1. PbTeO₃ (lead tellurite) (P2₁/m): PBEsol volume per atom 17 Å3/atom [experiment: PbTeO3 (C2/c): volume = 17.79 Å³/atom (diffraction)]
2. SnPtS₂Se₂ (Pm), +3% biaxial strain in the (001) plane: PET-OMAD-S+D3(BJ) (machine-learned potential) volume per atom 20 Å3/atom